DFT results

compound  symmetry  system  theory  remark  result  measured
NbRu5Al4  P4/mmm, tetragonal  -  PET-OMat-S (machine-learned potential)  -  bulk modulus B0 200 GPa  -
ScInN2  I41/amd, tetragonal  -  LDA  -  ΔHf -1.10 eV atom⁻¹  -
NbRh  P2/m  at 3 GPa  r2SCAN  -  DOS within ~0.2 eV of EF 0.949 states/eV per atom  -
Sc3YAlN5  I4mm, tetragonal  -  SCAN  -  volume per atom 11.6 Å3/atom  -
Ba2SrCl6  P-62m, hexagonal  [1-100]–[0001] shear strain: +1.5%  LDA  -  theoretical VBM–CBM gap 4.20 eV  -
HfIr  Pmma, orthorhombic  -  AM05  -  volume per atom 16.9 Å3/atom  -
WNi3  P63/mmc, hexagonal  -  HSE06  doubtful: it includes the strain energy of another functional's geometry  ΔHf 0.14 eV atom⁻¹  -
LaNiZnGe2  I-4m2  -  SCAN+rVV10  -  DOS within ~0.2 eV of EF 0.279 states/eV per atom  -
KInC2O6  R-3, rhombohedral  -0.8% isotropic strain within the (0001) plane  TM  -  E_strain 0.603 meV/atom; avg. in-plane stress (+ = tension) -0.775 GPa  -
Pd5Pt3Si4  I-42m, tetragonal  -  vdW-DF-cx  -  DOS within ~0.4 eV of EF 0.374 states/eV per atom  -
LaTi2Ir3  P4/mmm, tetragonal  -  PBEsol  -  volume per atom 16.7 Å3/atom  -
L12 titanium trialuminide  -  -0.5% uniaxial strain parallel to [110]  vdW-DF3-opt1  -  DOS within ~0.2 eV of EF 0.586 states/eV per atom; average vF 5.192 10⁵ m/s; E_strain 0.225 meV/atom; uniaxial stress (+ tensile, − compressive) -0.961 GPa  -
Ga3Al2P3Sb2  Imm2  -  PBE0  -  theoretical VBM–CBM gap 1.75 eV  -
In2AlGaTe4  P1, triclinic  -  PBEsol  -  density 5.840 g/cm3; average nearest-neighbor distance 2.786 Å; cell length a 6.765 Å; b lattice parameter 6.786 Å; unit-cell parameter c 6.828 Å; mean Te-site bond distance (CN = 2) 2.642 Å  -
aluminium nitride  R3m, rhombohedral  -1.6% uniaxial strain parallel to [0001]  r2SCAN  without LO-TO splitting  maximum zone-center phonon frequency (no LO-TO splitting) 891 1/cm  AlN (F-43m): highest zone-centre phonon = 646 cm⁻¹ (film, infrared spectroscopic ellipsometry)
Sr3STe2  P-3m1, trigonal  -  LDA  -  theoretical VBM–CBM gap 1.35 eV  -
YAu5  F-43m, cubic  -  HSE06  -  ΔHf -0.46 eV atom⁻¹  -
Mg3SnTe4  P4/mmm, tetragonal  -  HSE06  without LO-TO splitting  maximum zone-center phonon frequency (no LO-TO splitting) 207 1/cm  -
AgPbBr3  Pm, monoclinic  +2.4% isotropic strain within the (001) plane  r2SCAN+rVV10  -  E_strain 2.802 meV/atom; avg. in-plane stress (+ = tension) 0.492 GPa  -
GaBP2  P-4m2, tetragonal  pressure: 2 GPa  PBEsol  -  volume per atom 15.2 Å3/atom  -
SrCaNBr  R-3m, rhombohedral  -  PBEsol  -  lowest ω_opt(Γ) (< 0 if imaginary) 51.45 1/cm; direction-averaged optical dielectric constant 5.147; mean long-wavelength refractive index 2.269; extraordinary minus ordinary refractive index -0.045  -
BaRh2B2  I4/mmm  -  r2SCAN  -  ab-plane electron-phonon resistivity at 300 K 20.43 μΩ cm; c-axis resistivity due to electron-phonon scattering at 300 K 48.21 μΩ cm; electron-phonon coupling constant λ 0.257; average distance an electron travels between collisions at 300 K 12.59 nm  -
ZrCdGa2  P4/mmm, tetragonal  -  PBEsol  without LO-TO splitting  maximum zone-center phonon frequency (no LO-TO splitting) 216 1/cm  -
CaB2GeO6  R-3, rhombohedral  -  LDA  -  bulk modulus B0 152 GPa  -